* intermetallic PtPd (No. 221), in the unit cell of CoPd: PBEsol average DOS within approximately ±0.2 eV of the Fermi level 0.895 states/eV per atom, average v_F 6.265 10⁵ m/s
* HfZr2SnS8 (hafnium zirconium tin sulfide) (No. 82): PBEsol enthalpy of formation -1.19 eV atom⁻¹
* NbMoN2 (niobium molybdenum nitride) (No. 187): PBEsol average DOS within approximately ±0.2 eV of the Fermi level 0.438 states/eV per atom, average v_F 4.978 10⁵ m/s
* intermetallic MoRu3 (No. 156): PET-OMAD-S (machine-learned potential) cell volume per atom 13.8 Å^3/atom
* intermetallic IrIn (No. 221), biaxial ε_∥ = +3%, (001) plane: PBE average DOS within approximately ±0.2 eV of the Fermi level 0.592 states/eV per atom, average v_F 3.806 10⁵ m/s, energy difference ΔE with respect to the unstrained lattice 4.336 meV per atom, average in-plane stress (tensile positive) 3.459 GPa
* Al2B4N3Sb3 (No. 156): r²SCAN calculated E_gap 0.00 eV
* Hf3ZrS8 (hafnium zirconium sulfide) (No. 115): PBE lowest zone-center optical phonon frequency (negative if imaginary) -71.70 1/cm
* BaPbZr2O6 (Pmm2): SevenNet-l3i5 (machine-learned potential) enthalpy of formation -2.82 eV atom⁻¹
* intermetallic AgCu5Al2 (No. 38): SevenNet-l3i5 (machine-learned potential) K_0 120 GPa
* intermetallic MoCu (No. 166): PW91 enthalpy of formation 0.33 eV atom⁻¹
* In3AlN3Sb (No. 25): PET-OMAD-S (machine-learned potential) K_0 99 GPa
* Pb2HfTiO6 (lead hafnium titanium oxide) (No. 107): PBEsol cell volume per atom 13.2 Å^3/atom
* YScGa4N6 (Cm), +1.2% biaxial strain in the (001) plane: PBE distance from yttrium to the furthest atom in its first coordination sphere 2.375 Å, strain component in the direction normal to (001) -1.130 %
* GeSi2O6 (No. 5), (001)-plane biaxial strain: -2.4%, cell clamped out of plane: PBEsol energy difference ΔE with respect to the unstrained lattice 4.929 meV per atom, average in-plane stress (tensile positive) -2.185 GPa
* NaMgSb (sodium magnesium antimonide) (No. 129): PBE cell volume per atom 28.4 Å^3/atom; vs observed: volume = 27.57 Å³/atom (diffraction)
* Zr3SnO8 (zirconium tin oxide) (No. 221): PBEsol crystal density 6.654 g/cm3, average nearest-neighbor distance 2.191 Å, lattice parameter along the a axis 5.064 Å, mean distance d_avg of the 8 nearest atoms from the Sn site 2.191 Å